{"formula": "AlSr₃As₃", "sg": "Cmce, #64", "xc": "r2SCAN+rVV10", "remark": "without LO-TO splitting", "maximum zone-center phonon frequency (no LO-TO splitting) [cm^-1]": 354}
{"formula": "Os₂Sr₆ON₆", "sg": "R3̄, #148", "xc": "r2SCAN meta-GGA", "remark": "without LO-TO splitting", "maximum zone-center phonon frequency (no LO-TO splitting) [cm^-1]": 842}
{"formula": "Mg₃SbN", "sg": "Pm3̄m, #221", "xc": "r2SCAN meta-GGA", "remark": "without LO-TO splitting", "maximum zone-center phonon frequency (no LO-TO splitting) [cm^-1]": 457}
{"formula": "Ag₂CuN₄O₁₂", "sg": "P1̄, #2", "xc": "r2SCAN meta-GGA", "remark": "without LO-TO splitting", "maximum zone-center phonon frequency (no LO-TO splitting) [cm^-1]": 1512}
{"formula": "NaMgSO₄F", "sg": "C2/c, #15", "xc": "r2SCAN meta-GGA", "remark": "without LO-TO splitting", "maximum zone-center phonon frequency (no LO-TO splitting) [cm^-1]": 1167}
{"formula": "AuSrO₂", "sg": "Pmma, #51", "xc": "r2SCAN meta-GGA", "remark": "has imaginary modes; without LO-TO splitting", "maximum zone-center phonon frequency (no LO-TO splitting) [cm^-1]": 571}
{"formula": "UCuO₄", "sg": "P2₁/c, #14", "xc": "r2SCAN meta-GGA", "remark": "without LO-TO splitting", "maximum zone-center phonon frequency (no LO-TO splitting) [cm^-1]": 744}
{"formula": "SnZnCa₂F₈", "sg": "P2/m, #10", "xc": "r2SCAN meta-GGA", "remark": "has imaginary modes; without LO-TO splitting", "maximum zone-center phonon frequency (no LO-TO splitting) [cm^-1]": 417}
{"formula": "ZnPtSc", "sg": "Cmcm, #63", "xc": "r2SCAN meta-GGA", "remark": "without LO-TO splitting", "maximum zone-center phonon frequency (no LO-TO splitting) [cm^-1]": 244}
{"formula": "AgLaSrSe₃", "sg": "Pnma, #62", "xc": "r2SCAN+rVV10", "remark": "without LO-TO splitting", "maximum zone-center phonon frequency (no LO-TO splitting) [cm^-1]": 199}
{"formula": "beta-LiAsSe₂", "xc": "r2SCAN meta-GGA", "remark": "without LO-TO splitting", "maximum zone-center phonon frequency (no LO-TO splitting) [cm^-1]": 282}
{"formula": "NbK₂F₇", "sg": "P2₁/c, #14", "xc": "r2SCAN meta-GGA", "remark": "without LO-TO splitting", "maximum zone-center phonon frequency (no LO-TO splitting) [cm^-1]": 622}
{"formula": "FeVF6", "sg": "R-3", "xc": "r2SCAN+U", "remark": "without LO-TO splitting", "maximum zone-center phonon frequency (no LO-TO splitting) [cm^-1]": 602}
{"formula": "CuYCaS₃", "sg": "Cmcm, #63", "xc": "r2SCAN meta-GGA", "remark": "without LO-TO splitting", "maximum zone-center phonon frequency (no LO-TO splitting) [cm^-1]": 306}
{"formula": "CoYBa₂O₅", "sg": "P2₁/c, #14", "xc": "r2SCAN+U", "remark": "without LO-TO splitting", "maximum zone-center phonon frequency (no LO-TO splitting) [cm^-1]": 705}
{"formula": "C₄H₈BNaO₄", "sg": "C2/c, #15", "xc": "r2SCAN+rVV10", "remark": "without LO-TO splitting", "maximum zone-center phonon frequency (no LO-TO splitting) [cm^-1]": 3079}
{"formula": "Ru₂MnBa₃O₉", "sg": "P3̄m1, #164", "xc": "r2SCAN+U", "remark": "without LO-TO splitting", "maximum zone-center phonon frequency (no LO-TO splitting) [cm^-1]": 701}
{"formula": "La₂O₂Se", "sg": "P3̄m1, #164", "xc": "r2SCAN meta-GGA", "remark": "without LO-TO splitting", "maximum zone-center phonon frequency (no LO-TO splitting) [cm^-1]": 390}
{"formula": "YZnAsO", "sg": "R-3m", "xc": "r2SCAN meta-GGA", "remark": "without LO-TO splitting", "maximum zone-center phonon frequency (no LO-TO splitting) [cm^-1]": 463}
{"formula": "Ag2SiF6", "sg": "C2/m", "xc": "r2SCAN meta-GGA", "remark": "without LO-TO splitting", "maximum zone-center phonon frequency (no LO-TO splitting) [cm^-1]": 716}
{"formula": "ScAg₃Y₂Te₆", "sg": "C2/m, #12", "xc": "r2SCAN+rVV10", "remark": "has imaginary modes; without LO-TO splitting", "maximum zone-center phonon frequency (no LO-TO splitting) [cm^-1]": 206}
{"formula": "Bi₂CaO₄", "sg": "Imma, #74", "xc": "r2SCAN meta-GGA", "remark": "has imaginary modes; without LO-TO splitting", "maximum zone-center phonon frequency (no LO-TO splitting) [cm^-1]": 529}
{"formula": "BaCuMnS3", "sg": "Cmcm", "xc": "r2SCAN meta-GGA", "remark": "has imaginary modes; without LO-TO splitting", "maximum zone-center phonon frequency (no LO-TO splitting) [cm^-1]": 307}
{"formula": "VCaO₂", "sg": "R3̄m, #166", "xc": "r2SCAN+U", "remark": "without LO-TO splitting", "maximum zone-center phonon frequency (no LO-TO splitting) [cm^-1]": 488}
{"formula": "PbC₁₀N₂H₈Br₂", "sg": "C2/m, #12", "xc": "r2SCAN+rVV10", "remark": "without LO-TO splitting", "maximum zone-center phonon frequency (no LO-TO splitting) [cm^-1]": 3197}
{"formula": "LaK₃Te₂O₉", "sg": "P6₃/mmc, #194", "xc": "r2SCAN meta-GGA", "remark": "has imaginary modes; without LO-TO splitting", "maximum zone-center phonon frequency (no LO-TO splitting) [cm^-1]": 825}
{"formula": "MnSe₂O₅", "sg": "C2/c, #15", "xc": "r2SCAN+U", "remark": "without LO-TO splitting", "maximum zone-center phonon frequency (no LO-TO splitting) [cm^-1]": 860}
{"formula": "MnO(OH)", "sg": "Pnma", "xc": "r2SCAN+U", "remark": "without LO-TO splitting", "maximum zone-center phonon frequency (no LO-TO splitting) [cm^-1]": 2892, "observed": "MnO(OH) (gamma-MnO(OH), P21/c): highest zone-centre phonon = 2650 cm⁻¹ (powder, FTIR)"}
{"formula": "Bi₂La₂O₇", "sg": "Fd3̄m, #227", "xc": "r2SCAN meta-GGA", "remark": "has imaginary modes; without LO-TO splitting", "maximum zone-center phonon frequency (no LO-TO splitting) [cm^-1]": 479}
{"formula": "TaBaF₇", "sg": "Pa3̄, #205", "xc": "r2SCAN meta-GGA", "remark": "without LO-TO splitting", "maximum zone-center phonon frequency (no LO-TO splitting) [cm^-1]": 649}
{"formula": "IrYO₄", "sg": "P2₁/c, #14", "xc": "PBEsol+U", "remark": "without LO-TO splitting", "maximum zone-center phonon frequency (no LO-TO splitting) [cm^-1]": 721}
{"formula": "CaCoTeO5", "sg": "C2/c", "xc": "r2SCAN+U", "remark": "without LO-TO splitting", "maximum zone-center phonon frequency (no LO-TO splitting) [cm^-1]": 788}